DFT results

- Cd2STe (space group P3m1): HSE06 hybrid DFT calculated minimum direct band gap 0.956 eV
- ordered MoSe1.5Te0.5 (space group P3m1): HSE06@PBE calculated minimum direct band gap 1.621 eV [measured: MoSe1.5Te0.5 (alloy, P63/mmc): optical gap 1.42 eV (1 layer, photoluminescence peak)]
- GaAl2P3 (space group P3m1): DFT (PBEsol) calculated minimum direct band gap 2.024 eV
- ordered Sn0.5Si0.5O2 (space group Cmmm), +2.4% biaxial strain in the (010) plane: HSEsol calculated minimum direct band gap 3.317 eV
- ordered Al0.5In0.5N (space group R-3m), on the lattice of ScInN2: GW (G0W0@PBEsol) calculated minimum direct band gap 1.736 eV [measured: Al0.5In0.5N (alloy, wurtzite, P63mc): optical gap 2.56 eV (film, sputtered on sapphire, degenerate n-type 10^20-10^21 cm-3, Burstein-Moss shifted)]
- BN (space group P-6m2), +3% biaxial strain in the (0001) plane, other dimensions held: HSE06@PBE calculated minimum direct band gap 5.582 eV [measured: BN (hexagonal (layered), P63/mmc): smallest direct gap 6.42 eV (film, 300 K, photocurrent excitation spectroscopy)]
- zinc blende CdS, +1.5% biaxial strain in the (111) plane: WC calculated minimum direct band gap 0.868 eV [measured: unstrained CdS (zincblende, F-43m): band gap 2.53 eV]
- InAl2P2As (space group P3m1): GW (G0W0@PBE) calculated minimum direct band gap 1.401 eV
- LaYAl2O6 (space group I-42m), -3.6% biaxial strain in the (001) plane, other dimensions held: DFT (PBEsol) calculated minimum direct band gap 3.424 eV
- InGa2N3 (space group I-4m2), +2% biaxial strain in the (001) plane, other dimensions held: HSE06@PBE calculated minimum direct band gap 1.577 eV
- TaNO (space group C2/m), +2.25% shear strain between [001] and [010]: PBE0@PBE calculated minimum direct band gap 4.410 eV [measured: unstrained TaNO (C2/m): smallest direct gap 2.59 eV (powder, optical)]
- ordered CuGa0.5Al0.5O2 (space group P-3m1), +2% uniaxial strain along [0001]: r2SCAN meta-GGA calculated minimum direct band gap 2.438 eV
- CO2 (space group P6_222): DFT (PBE) calculated minimum direct band gap 6.137 eV
- rock salt AgCl, +1.5% biaxial strain in the (110) plane: TASK calculated minimum direct band gap 4.491 eV [measured: unstrained AgCl (Fm-3m): smallest direct gap 5.15 eV (single crystal, direct transition at zone centre)]
- InGaPAs (space group R3m), +1.5% biaxial strain in the (0001) plane, other dimensions held: PBE0@PBE (remark: doubtful: a single step from semilocal orbitals may not be sound here) calculated minimum direct band gap 0.665 eV
- ordered MoS1.5Se0.5 (space group P3m1): DFT-LDA calculated minimum direct band gap 1.237 eV
- ordered Al0.5Ga0.5P0.75As0.25 (space group Pm), -0.8% uniaxial strain along [100]: DFT (PBE) calculated minimum direct band gap 1.416 eV
- Al2SbBr (space group Cm): PBE+D3 calculated minimum direct band gap 0.527 eV
- SnO2 (space group C222_1): DFT (PBEsol) calculated minimum direct band gap 2.239 eV [measured: SnO2 (rutile, P42/mnm): band gap 3.5 eV]
- Sn2SSe3, sheet: PBE0@PBE calculated minimum direct band gap 2.224 eV
- CdI2-type MgI2 (space group P-3m1): DFT-LDA calculated minimum direct band gap 3.795 eV
- Ba2HfTe4 (space group I4/mmm): r2SCAN meta-GGA calculated minimum direct band gap 0.400 eV
- scheelite LuVO4: rSCAN calculated minimum direct band gap 2.837 eV [measured: LuVO4 (I41/amd): band gap 3.79 eV (normal-incidence reflectance maximum)]
- Cu2HgHfS4 (space group I-42m): DFT (PBE) calculated minimum direct band gap 0.783 eV
- orthorhombic GeSe, +1.5% uniaxial strain along [001]: DFT-LDA (remark: doubtful: it relaxed to a cell whose proportions differ from the given one's by over 8%) calculated minimum direct band gap 0.726 eV [measured: unstrained GeSe (Pnma): smallest direct gap 1.15 eV (single crystal, room-temperature absorption)]
- ordered GeS0.5Se0.5, 2D slab, +4.8% biaxial strain in its plane: HSE06@PBE calculated minimum direct band gap 2.103 eV
- CuI, 2D slab, -3% uniaxial strain in its plane, at right angles to a shortest lattice vector: HSEsol calculated minimum direct band gap 3.284 eV
- InSb3Te6, 2D slab: HSE06@PBE calculated minimum direct band gap 1.135 eV
- SrAl2HfO6 (space group I-42m): HSE06 hybrid DFT calculated minimum direct band gap 4.845 eV
- ordered Mg0.5Zn0.5Al2O4 (space group F-43m), +0.75% biaxial strain in the (111) plane: DFT (PBEsol) calculated minimum direct band gap 4.273 eV
- Na3As (space group Fm-3m), -1.5% uniaxial strain along [110], other dimensions held: HSE06@PBE calculated minimum direct band gap 0.892 eV
- wurtzite MgTe, -1.5% biaxial strain in the (0001) plane: HSE06@PBE calculated minimum direct band gap 3.146 eV [measured: unstrained MgTe (β, wurtzite, P63mc): band gap 3.49 eV (direct)]